## Hg2MoO2F4 (P1)
HSE06 results
calculated minimum direct band gap: 3.30 eV

## rhombohedral barium titanate (R3m)
HSE06 results
calculated minimum direct band gap: 4.51 eV
ρ: 5.99 g/cm^3
E_hull (compound itself excluded from the hull): -29 meV atom⁻¹
experiment: BaTiO3 (perovskite, P4mm): density 6 g/cm³ (approximate); BaTiO3 (tetragonal, P4mm): smallest direct gap 3.13 eV (single crystal, 298 K, from k^2 extrapolation, optical absorption edge)

## SnGeTe2 (R3m)
HSE06 results
calculated minimum direct band gap: 0.76 eV

## Pb5Sb2Te5 (P3m1)
HSE06 results
calculated minimum direct band gap: 0.83 eV

## SrP (P-62m)
r2SCAN+rVV10 results
calculated minimum direct band gap: 1.40 eV

## Ga3P2Sb (Cc)
HSE06 results
calculated minimum direct band gap: 1.74 eV
ρ: 4.75 g/cm^3
experiment: Ga3P2Sb (alloy, F-43m): band gap 1.65 eV (film)

## brucite magnesium hydroxide (P-3m1)
HSE06 results
calculated minimum direct band gap: 6.45 eV

## CdO3SrZn (Cmcm)
HSE06 results
calculated minimum direct band gap: 2.78 eV

## AgCl6Cs2Ga (Fm-3m)
HSE06 results
calculated minimum direct band gap: 2.31 eV

## Na2O7SrTa2 (I4/mmm)
PBE0 results
calculated minimum direct band gap: 5.04 eV
ρ: 6.40 g/cm^3

## CeF6Hg3Se2 (P321)
HSE06 results
calculated minimum direct band gap: 1.75 eV

## Tl2SnO3 (Pnma)
HSE06 results
calculated minimum direct band gap: 1.90 eV
calculated Eg^SOC: 1.69 eV

## Cl5RbSn2 (I4/mcm)
HSE06 results
calculated minimum direct band gap: 3.88 eV
calculated Eg^SOC: 3.72 eV

## KIrCdH6 (F-43m)
HSE06 results
calculated minimum direct band gap: 4.62 eV

## stannite Cu2SiTe4Zn (I-42m)
HSE06 results
calculated minimum direct band gap: 1.16 eV
ρ: 5.64 g/cm^3
E_hull (compound itself excluded from the hull): -7 meV atom⁻¹
experiment: band gap 1.47 eV (stannite, 300 K, direct), density 5.77 g/cm³ (stannite, 300 K, X-ray)

## α-hafnium nitride iodide
HSE06 results
calculated minimum direct band gap: 2.62 eV

## LiAlP2Se6 (P312)
HSE06 results
calculated minimum direct band gap: 2.64 eV

## Ba2F4Na2Te (Cmmm)
HSE06 results
calculated minimum direct band gap: 3.70 eV

## CsBiBr4 (P4/nbm)
HSE06 results
calculated minimum direct band gap: 2.28 eV

## Mg2ZnBN3 (P63/mmc)
HSE06 results
calculated minimum direct band gap: 2.16 eV

## CaI3In (Cmcm)
r2SCAN+rVV10 results
calculated minimum direct band gap: 3.25 eV

## Ca2MgSi2O7 (P-421m)
r2SCAN results
calculated minimum direct band gap: 5.70 eV

## half-Heusler lithium zinc nitride
HSE06 results
calculated minimum direct band gap: 1.89 eV
ρ: 4.97 g/cm^3
E_hull (compound itself excluded from the hull): -72 meV atom⁻¹
experiment: band gap 1.91 eV (at an unstated temperature), density 4.61 g/cm³ (antifluorite type)

## P2S6Zr (P42/m)
HSE06+D3 results
calculated minimum direct band gap: 2.84 eV
ρ: 2.84 g/cm^3
E_hull (compound itself excluded from the hull): -5 meV atom⁻¹

## Cd2SiS4 (I-4)
HSE06 results
calculated minimum direct band gap: 3.39 eV

## tantalum oxytribromide (Immm)
HSE06+D3 results
calculated minimum direct band gap: 3.17 eV
ρ: 5.50 g/cm^3
E_hull (compound itself excluded from the hull): 14 meV atom⁻¹

## BaGaH5 (P21)
HSE06 results
calculated minimum direct band gap: 2.99 eV

## S3SbTl3 (R3m)
HSE06 results
calculated minimum direct band gap: 1.23 eV

## TlVO3 (Pbcm)
HSE06+D3 results
calculated minimum direct band gap: 4.48 eV
ρ: 5.87 g/cm^3
experiment: density 6.09 g/cm³ (290 K)

## CaGeTe2 (Pm)
HSE06 results
calculated minimum direct band gap: 1.38 eV

## BaKSb (F-43m)
HSE06 results
calculated minimum direct band gap: 1.95 eV

## NaBi(CO3)2 (R-3)
r2SCAN results
calculated minimum direct band gap: 4.42 eV